r2SCAN+SOC predicts that intermetallic ThPt₃ (P6₃/mmc) has a V/N of 18.8 Å³ per atom.
GFN1-xTB (tight binding) gives InGaN2 (P-4m2) a V/N of 14.8 Å³ per atom.
As measured, Sn (Fd-3m) has a volume of 34.19 Å³/atom (diffraction). GGA-PBE predicts that diamond cubic tin has a V/N of 36.5 Å³ per atom.
In the lab, IrSbS (Pca21) shows a volume of 18.23 Å³/atom (diffraction). PET-OMat-S (machine-learned potential) gives IrSbS (Pmn21) a V/N of 19.7 Å³ per atom.
Stillinger-Weber (force field) gives Hg₂STe (R3m) a V/N of 29.0 Å³ per atom.
In the lab, Ga2O3 (C2/m) shows a volume of 10.44 Å³/atom (273 K, diffraction). GGA-PBE gives monoclinic gallium oxide a V/N of 11.0 Å³ per atom.
PET-OMAD-S (machine-learned potential) gives the cadmium mercury sulfide Cd₄HgS₅ (I4̄m2) a V/N of 24.8 Å³ per atom.
PET-MAD-S 1.6 (machine-learned potential) gives the tin silicide SnSi (Pmma) a V/N of 27.0 Å³ per atom.
SevenNet-l3i5 (machine-learned potential) predicts that the tantalum niobium carbide TaNb₂C₃ (Immm) has a V/N of 11.4 Å³ per atom.
LDA predicts that In₂Ga₄PSb₅ (Pm) has a V/N of 28.2 Å³ per atom.
MACE-MPA-0 (machine-learned potential) predicts that the calcium manganese selenide CaMn₂Se₄ (Fd3̄m) (remark: not the ground state) has a V/N of 25.2 Å³ per atom.
Measurements on LiTaO3 (R3c) find a volume of 10.57 Å³/atom (293 K, diffraction). GGA-PBEsol gives lithium tantalate (Cmcm) a V/N of 14.0 Å³ per atom.
When GaSe (P63/mmc) is measured, the volume is 24.13 Å³/atom (diffraction). LDA predicts that β-GaSe (P63/mmc) has a V/N of 23.6 Å³ per atom.
revPBE predicts that the indium gallium nitride In₃GaN₄ (Pm) has a V/N of 15.2 Å³ per atom.
r2SCAN+D3(BJ) gives the molybdenum tungsten sulfide MoW₃S₈ (R3m) a V/N of 17.9 Å³ per atom.
LDA gives B2 cobalt aluminide a V/N of 11.0 Å³ per atom.